DFT results

Calculations on the (101) surface plane of stishovite (silica) (11.3 Å film) with PBE+D4 yield an electron affinity of 3.4 eV. Experiment gives SiO2 (amorphous) an electron affinity of 0.9 eV (300 K, approximate).
Calculations on a P$_{\mathrm{C}}$ center (site 3 of 5) in TaSi$_4$C$_5$ (P3m1) (1 in 20) with PBEsol yield an energy of substitution of -0.2 eV.
Calculations on the (11-20) surface plane of MgPbO$_3$ (R3c) (8.1 Å film) with HSE06 yield an electron affinity of 5.8 eV.
With r²SCAN, we obtain for TiNb$_2$N$_3$ (P2$_1$/m) a mean density of states in a window of roughly ±0.4 eV centred on E$_F$ of 0.369 states/eV per atom.
With LDA, we obtain for B2 CoAl (Pm-3m) a Voigt-Reuss-Hill Poisson ratio ν$_{VRH}$ of 0.241, a speed of sound (longitudinal, polycrystalline) of 7.605 km s⁻¹, a transverse wave speed c$_T$ in a polycrystalline solid of 4.441 km s⁻¹ and a Debye temperature Θ$_D$ from the average sound velocity of 662.7 K. Experiment gives it a Debye temperature of 630 K (calorimetric, adiabatic low-temperature calorimetry).
With PBE, we obtain for a Va$_{\mathrm{As}}^{×}$ center (site 2 of 3) in GaAl$_3$PAs$_3$ (R3m) (32-atom cell, from the pure elements) (remark: doubtful) a formation energy E$_f$ of 3.8 eV.
With PBE+D3(BJ), we obtain for lead(II) oxide (PbO) (Pmn2$_1$) a volume of 19 Å3/atom. When PbO (P4/nmm) is measured, the volume is 19.64 Å³/atom (2 K, diffraction).
With r²SCAN, we obtain for In$_2$SbAs (Cm) a calculated bandgap of 0.0 eV. In experiments on InAs0.50Sb0.50 (alloy, zinc blende, F-43m), the band gap is 0.11 eV (film, 5 K, magneto-infrared transmission).
With PBEsol, we obtain for a thin film exposing the (11-20) face of sodium bismuth sulfide (NaBiS$_2$) (about 8 Å thick ({110} on the underlying cubic axes), with Y for the outermost Bi) an ionisation energy of 5.1 eV.
Calculations on FePtNi$_2$ (Pmmm) with EAM (force field) yield a Voigt–Reuss–Hill shear modulus of 56.72 GPa, a Young's modulus E in the Hill approximation of 154.6 GPa, a Voigt-Reuss-Hill Poisson ratio ν$_{VRH}$ of 0.363, a speed of sound (longitudinal, polycrystalline) of 4.458 km s⁻¹, a transverse wave speed c$_T$ in a polycrystalline solid of 2.069 km s⁻¹ and a Debye temperature Θ$_D$ from the average sound velocity of 307.0 K.
Calculations on a B$_{\mathrm{Ge}}$ center (site 5 of 7) in SiGe$_7$ (P3m1) (1 in 28) with PBEsol yield a calculated energy separation between the highest filled and lowest empty states of 0.000 eV.
With r2SCAN+D3(BJ), we obtain for a Cl$_{\mathrm{S}}$ center in Nb$_2$CS$_2$ (R-3m) (1 in 14) an a of 3.284 Å, a c-axis length of 25.48 Å, an average distance from the dopant site to its 3 nearest neighbors of 2.604 Å and a volumetric strain based on volume per atom of 0.491 %.